- NbMoSe$_4$ (Cm, monoclinic), ε_[100] = +0.75%, uniaxial: r2SCAN+D3(BJ) mean atomic volume 21.1 Å^3/atom
- WReO$_6$ (P4/mmm, tetragonal), -0.75% biaxial strain parallel to (001): GGA-PBE mean atomic volume 13.5 Å^3/atom
- BaSrO$_2$ (Imma, orthorhombic), C2/m ordering: GGA-PBEsol formation energy -2.65 eV per atom
- MnS (Fm-3m, cubic): BLYP (remark: not the ground state) net magnetization 2.40 Bohr magnetons per atom
- FeRu (Pm-3m, cubic): RPBE average DOS within approximately ±0.4 eV of the Fermi level 0.951 states/eV per atom, largest on-site spin moment 2.595 Bohr magnetons
- GaAlO$_3$ (Cm, monoclinic), -2% biaxial strain parallel to (010): HSE06@PBE calculated minimum direct band gap 5.060 eV [measured: GaAlO3 (alloy, R-3c): band gap 6.45 eV (film, XPS energy-loss onset)]
- zincite (ZnO): GGA-PBE mean atomic volume 12.4 Å^3/atom [measured: volume 11.90 Å³/atom (298 K, diffraction)]
- CsRbCd$_2$F$_6$ (Fm-3m, cubic): mBJ (remark: doubtful) hole conductivity effective mass (directional harmonic mean) 1.287 m_0
- cubic Rb$_2$MnF$_6$, -1.6% biaxial strain parallel to (111): AM05 net magnetization 0.33 Bohr magnetons per atom
- Cs2HgBiF6 (Fm-3m), at 4 GPa: GGA-PBEsol lattice constant a 9.298 Å, crystal density 6.522 g/cm3, average distance from each atom to its closest neighbor 2.452 Å, minimum first-shell distance around Cs 3.289 Å, distance from Cs to its farthest first-shell neighbor 3.289 Å, volume change -8.229 %
- Ba$_3$Hf$_2$SnO$_9$ (P4/mmm, tetragonal): vdW-DF2 calculated band gap 1.44 eV
- SnPb$_2$Si$_3$Ge$_6$ (P31m, trigonal): r²SCAN (remark: without LO-TO splitting) highest Γ-point phonon frequency 347 cm⁻¹